Cs2Rh2AlAs2Te2 [P-4m2] by r2SCAN -> volumetric mass density 5.69 g/cm3, decomposition energy (negative if stable) 125 meV atom⁻¹, E_coh 3.71 eV atom⁻¹, density of states at the Fermi energy 0.23 per eV per atom
cubic antiperovskite Mn3CuN by r2SCAN -> shear elastic modulus 99 GPa, Young modulus 237 GPa
CuAu-I-type MnPd by r2SCAN -> volumetric mass density 9.12 g/cm3, decomposition energy (negative if stable) -79 meV atom⁻¹, E_coh 4.21 eV atom⁻¹, density of states at the Fermi energy 0.11 per eV per atom
Ge2SiAs [R-3] by r2SCAN+D4 -> largest principal value of the r2SCAN BTE lattice thermal conductivity tensor at 300 K 17.65 W/(m K)
cesium copper fluoride (CsCuF3) [I4/mcm], temperature: 300 by Boltzmann equation in PET-OMat, on a structure that the potential relaxed and DFT didn't (remark: without scattering by spins) -> κ_L along b at 300 K (BTE, MLIP) 0.88 W/(m K), c-axis lattice thermal conductivity at 300 K from the Boltzmann transport equation with a machine-learned potential 2.80 W/(m K)
orthorhombic CrB by r2SCAN -> maximum local magnetic moment 0.59 μ_B, saturation magnetic polarisation J_s 0.00 T, Fermi-level spin polarization magnitude 0.00 %, energy gain of the FM state over the most stable alternative spin configuration -7.7 meV per magnetic atom
potassium vanadium oxide (K3VO4) [Pnma] by r2SCAN+U -> volume 18.1 Å³/atom; vs experimental value: K3VO4 (I-42m): volume 17.82 Å³/atom (diffraction)
CdGe4Si3O12 [P63] by HSE06 -> enthalpy of formation -2.01 eV atom⁻¹
intermetallic PtZn4 [I4/m] by r2SCAN -> shear elastic modulus 54 GPa, Young modulus 144 GPa
mercury zinc telluride (HgZnTe2) [R3m] by HSE06 -> volume 32.1 Å³/atom
SnC2NH8I3 [Pm] by HSE06 -> computed minimum direct energy gap 1.38 eV
Lu3Au3Sb4 [I-43d], temperature: 600, bands: hse06, carriers: holes, doping: 19 by AMSET without the carriers' screening of phonons (r2SCAN's bands fitted to HSE06's, with spin-orbit coupling) -> relative contribution of polar optical phonons to hole scattering in the pure crystal at 600 K 80 %, inverse hole lifetime due to polar phonons in the impurity-free crystal at 600 K 50.4 per ps, Seebeck coefficient calculated with AMSET at 600 K and a hole concentration of 10¹⁹ cm⁻³ 528 μV K⁻¹
ZnSi2C2 [R-3m] by r2SCAN -> magnetic moment 0.00 μ_B/atom
neodymium magnesium tin oxide (Nd2MgSnO6) [P21/c] by Boltzmann equation in r2SCAN -> relative coherence contribution to the lattice thermal conductivity at 300 K (BTE, r2SCAN) 7.00 %, κ_L,max/κ_L,min at 300 K (r2SCAN, BTE) 1.17, minimum principal component of κ_ph(300 K) from the BTE at the r²SCAN level 4.62 W/(m K), mean phonon Γ/ω at 300 K (r2SCAN BTE) 2.30 %, orientationally averaged κ_lat at 300 K from r2SCAN 5.12 W/(m K)
hafnium niobium carbide (HfNb3C4) [P-3m1] by r2SCAN -> enthalpy of formation -0.72 eV atom⁻¹
K2MoO2F4 [Cm], (110) slab by r2SCAN+rVV10 -> specific surface energy 0.34 J m⁻²